First-principles data

DFT-HSE06 run on hexagonal Cu₅RhCa₆As₆ in P-62m finished: volume per atom = 20.4 Å^3/atom
r2SCAN+rVV10 run on CsCu3S2 in P-3m1 finished: volume per atom = 26.2 Å^3/atom
DFT-r2SCAN run on Ni3Ge2 in Pnma finished: volume per atom = 12.5 Å^3/atom
DFT-r2SCAN run on hexagonal Nb₃MnO₆ in P6₃22 finished: volume per atom = 12.2 Å^3/atom [measured: Nb3MnO6 (Immm): volume = 11.77 Å³/atom (298 K, diffraction)]
HSEsol run on tetragonal SnBe₇Cu₁₆SrSi₇Te₃₂ in P-42m finished: volume per atom = 25.4 Å^3/atom
r2SCAN+rVV10 run on orthorhombic tellurium(VI) oxide in Cmcm finished: volume per atom = 13.2 Å^3/atom [measured: TeO3 (R-3c): volume = 11.35 Å³/atom (diffraction)]
DFT-r2SCAN run on hexagonal strontia in P6₃/mmc finished: volume per atom = 20.3 Å^3/atom [measured: SrO (Fm-3m): volume = 17.18 Å³/atom (diffraction)]
DFT-r2SCAN run on MnCo in P4/nmm finished: volume per atom = 12.3 Å^3/atom
DFT-r2SCAN run on Mn2Co3Ge in Cmmm finished: volume per atom = 11.6 Å^3/atom
r2SCAN+rVV10 run on rhombohedral ReHfCsN₄ in R-3m finished: volume per atom = 21.9 Å^3/atom
r2SCAN+rVV10 run on rhombohedral Zr₆Sc₄KC₉F₂ in R-3m finished: volume per atom = 13.3 Å^3/atom
r2SCAN+U run on orthorhombic NiMg₄O₅ in Ama2 finished: volume per atom = 9.5 Å^3/atom
DFT-r2SCAN run on rhombohedral Zr₅Hf₂B₄N₄ in R3m finished: volume per atom = 12.1 Å^3/atom
r2SCAN+U run on orthorhombic VCoCuO₄ in Cmcm finished: volume per atom = 11.0 Å^3/atom
r2SCAN+rVV10 run on monoclinic HfFeSr₂O₆ in C2/m finished: volume per atom = 12.4 Å^3/atom
r2SCAN+rVV10 run on orthorhombic Be₂PoTe in Pmc2₁ finished: volume per atom = 23.6 Å^3/atom
DFT-HSE06 run on monoclinic Ge₃F₈ in P2₁/c finished: volume per atom = 14.9 Å^3/atom
DFT-r2SCAN run on trigonal InMg₂Sb₂ in P-3m1 finished: volume per atom = 28.0 Å^3/atom
DFT-r2SCAN run on orthorhombic Ga₄Co₃ in Amm2 finished: volume per atom = 12.7 Å^3/atom
r2SCAN+rVV10 run on CdAs2O6 in P321 finished: volume per atom = 10.5 Å^3/atom [measured: CdAs2O6 (P-31m): volume = 10.91 Å³/atom (293 K, diffraction)]
DFT-HSE06 run on rhombohedral Ir₂CuKS₄ in R3m finished: volume per atom = 18.3 Å^3/atom
DFT-r2SCAN run on hexagonal Ti₅Hf₃Sc in P-62m finished: volume per atom = 19.6 Å^3/atom
DFT-HSE06 run on orthorhombic Ga₂Ni₅O₈ in Immm finished: volume per atom = 9.6 Å^3/atom
DFT-r2SCAN run on orthorhombic Hf₂ScGeSi₂ in Cmcm finished: volume per atom = 17.5 Å^3/atom
DFT-r2SCAN run on LaRu3B2 in P6/mmm finished: volume per atom = 13.6 Å^3/atom [measured: volume = 13.63 Å³/atom (diffraction)]
r2SCAN+rVV10 run on trigonal Sc₂₈NaAs₂₄Te₈ in P-3m1 finished: volume per atom = 22.6 Å^3/atom
r2SCAN+U+rVV10 run on monoclinic MoTaThO₆ in Pc finished: volume per atom = 13.7 Å^3/atom
DFT-r2SCAN run on Fe3GaTe2 in P63/mmc finished: volume per atom = 20.6 Å^3/atom
DFT-r2SCAN run on tetragonal MoMn₄N₅ in I4/m finished: volume per atom = 9.5 Å^3/atom
DFT-r2SCAN run on triclinic AlSrSi₅O₂N₇ in P1 finished: volume per atom = 12.2 Å^3/atom
DFT-r2SCAN run on tetragonal PtNi in P4/mmm finished: volume per atom = 13.1 Å^3/atom
r2SCAN+U+rVV10 run on monoclinic vanadium(IV) fluoride in P2₁/c finished: volume per atom = 12.1 Å^3/atom [measured: volume = 12.83 Å³/atom (diffraction)]